{"compound": "ZrHfO4", "space_group": "Pmmn", "method": "r2SCAN meta-GGA", "cell length a [Å]": 3.581, "unit-cell edge length b [Å]": 3.582, "cell length c [Å]": 10.40, "crystal density [g cm⁻³]": 8.307, "average nearest-neighbor distance ⟨dNN⟩ [Å]": 2.064, "shortest interatomic distance [Å]": 2.057}
{"compound": "zinc-blende CuCl", "space_group": "F-43m", "system": "tellurium substitutional on chlorine, on 1 of 16 sublattice sites", "method": "DFT (PBEsol)", "remark": "doubtful: it includes the strain energy of another functional's geometry", "energy of substitution [eV]": 1.72}
{"compound": "CaHfIrZn", "space_group": "F-43m", "system": "(110) surface plane, thickness t = 9.4 Å", "method": "PET-OMat-S (machine-learned potential)", "surface formation energy [J m⁻²]": 0.55}
{"compound": "CuPt-ordered GaAlAs2", "space_group": "R3m", "method": "PBE+D3(BJ)", "remark": "doubtful: it includes the strain energy of another functional's geometry", "ΔEf [eV/atom]": -0.35}
{"compound": "InGaAlN3", "space_group": "Cm", "method": "DFT (PBE)", "ΔEf [eV/atom]": -0.63}
{"compound": "GeSiCSn", "space_group": "P3m1", "system": "(11-20) surface plane, thickness t = 5.6 Å", "method": "SevenNet-0 (machine-learned potential)", "surface formation energy [J m⁻²]": 0.67}
{"compound": "InGaAl2Se6", "space_group": "R3", "system": "neutral hydrogen in an interstitial position, relative to the pure elements, supercell of 30 atoms", "method": "DFT (PBEsol)", "defect formation energy [eV]": 1.11}
{"compound": "Mg4Ni3", "space_group": "C2/m", "system": "(001) surface plane, thickness t = 10.7 Å", "method": "r2SCAN meta-GGA", "electronic DOS in a window of about ±0.2 eV centered on the Fermi energy [states/eV per atom]": 0.665}
{"compound": "Sn4As3P", "space_group": "Pm-3m", "system": "S substituting for P, 1 in 4", "method": "DFT (PBE)", "cell length a [Å]": 5.768, "average distance from the dopant site to its 6 nearest neighbors [Å]": 2.954, "volume change per atom [%]": 0.563}
{"compound": "A15 W", "system": "(111) surface plane, thickness t = 6.9 Å", "method": "PET-MAD-S 1.6 (machine-learned potential)", "surface formation energy [J m⁻²]": 3.86, "experiment": "W (Im-3m): mean surface energy 2.9 J/m²"}
{"compound": "HfZrTiN3", "space_group": "P3m1", "system": "neutral zirconium monovacancy, relative to the pure elements, supercell of 24 atoms", "method": "r2SCAN+SOC", "remark": "doubtful: it includes the strain energy of another functional's geometry", "defect formation energy [eV]": 2.38}
{"compound": "B20 PtAl", "system": "tin substitutional on aluminum, on 1 of 16 sublattice sites", "method": "DFT (PBE)", "energy of substitution [eV]": 1.71}
{"compound": "RuCuAl4", "space_group": "P4/mmm", "system": "(101) surface, 13.4 Å film", "method": "DFT (PBE)", "E_vac − EF [eV]": 4.26}
{"compound": "Mo3CrS4Se4", "space_group": "P3m1", "system": "Sb substituting for Mo (next to 6 S), 1 in 9", "method": "r2SCAN+rVV10", "energy of substitution [eV]": 5.13}
{"compound": "Cs2SnI6", "space_group": "Fm-3m", "system": "(111) surface plane, thickness t = 13.3 Å", "method": "r2SCAN meta-GGA", "ionization potential [eV]": 5.92, "experiment": "Cs2SnI6 (Fm-3m): ionisation energy 5.94 eV (powder, 300 K, UPS)"}
{"compound": "Al2AsSb", "space_group": "P3m1", "system": "neutral interstitial arsenic, relative to the pure elements, supercell of 36 atoms", "method": "DFT (PBEsol)", "defect formation energy [eV]": 1.79}